formula  symmetry  system  functional  remark  result  observed
α-quartz SiO2  -  -  DFT (PBE)  -  unit cell dimension a 5.029 Å; cell length c 5.518 Å; density 2.476 g/cm^3; nearest-neighbor distance averaged over all atoms 1.625 Å; shortest O–X distance (X in the first shell) 1.625 Å; longest O–X distance (X = first-shell neighbor) 1.628 Å  a = 4.913, c = 5.405 Å (alpha quartz, 298 K, X-ray powder diffraction), density = 2.65 g/cm³ (α-quartz (low quartz))
GaAl3N4  Pm-3m, No. 221  at 8 GPa  DFT (PBEsol)  -  frequency of the lowest Γ-point optical mode (negative values denote imaginary frequencies) 233.6 cm^-1  -
MoReP2  P-3m1  on the lattice of MoHfP2  DFT-LDA  -  N(E) within ~0.2 eV of EF 0.657 states/eV per atom  -
SnIn7Ag4  P-43m, No. 215  -  DFT-LDA  -  N(E) within ~0.4 eV of EF 0.350 states/eV per atom  -
WRuO4  Cmmm  -  PW91  -  N(E) within ~0.2 eV of EF 0.473 states/eV per atom  -
Ti2CaBaO6  Pmm2, No. 25  +1.5% uniaxial strain along [010]  rigid-ion Morse (force field)  doubtful  E_strain 1.313 meV atom⁻¹; longitudinal stress in uniaxial tension (+) or compression (−) 2.248 GPa  -
ZrSiC2  R3m, No. 160  on the lattice of TiSiC2  DFT (PBEsol)  doubtful  one-third of the trace of the high-frequency dielectric tensor 15.71; orientationally averaged refractive index in the long-wavelength limit 3.963  -
Ga2MoSc  Pmm2, No. 25  +2% biaxial strain in the (001) plane  DFT (PBEsol)  -  unit cell dimension a 2.915 Å; lattice constant b 4.582 Å; cell length c 5.128 Å; density 6.797 g/cm^3; nearest-neighbor distance averaged over all atoms 2.792 Å; shortest Ga–X distance (X in the first shell) 2.753 Å  -
MgHgI4  P-4m2  -0.75% biaxial strain in the (001) plane  optB88-vdW  -  mean atomic volume 40.3 Å³ per atom  -
GeBiSbTe4  R3m  -  r2SCAN meta-GGA  -  hole eff. mass (directional harmonic avg.) 0.403 m_0  -
NiPS3  C2/m, No. 12  +3% uniaxial strain along [100]  DFT (PBE)  not the ground state  magnetic moment per atom 0.38 μB/atom  -
TiWSi2  Imm2, No. 44  -  PET-OMat-S (machine-learned potential)  -  mean atomic volume 14.8 Å³ per atom  -
Ta3Nb2VN6  P-6  -  RPBE  -  N(E) within ~0.4 eV of EF 0.168 states/eV per atom  -
Be  P63/mmc, No. 194  +1.6% biaxial strain in the (0001) plane  PET-OMAD-S (machine-learned potential)  -  mean atomic volume 8.0 Å³ per atom  unstrained Be (P63/mmc): volume = 8.11 Å³/atom (diffraction)
NaCl-type AgI  -  -  GFN1-xTB (tight binding)  without LO-TO splitting  highest optical phonon frequency at Γ 52 cm^-1  AgI (P63mc): highest zone-centre phonon = 112 cm⁻¹ (nanostructure, Raman scattering)
SnGe  P63mc, No. 186  -  DFT-LDA  -  energy relative to the I-4m2 phase -72.26 meV atom⁻¹  -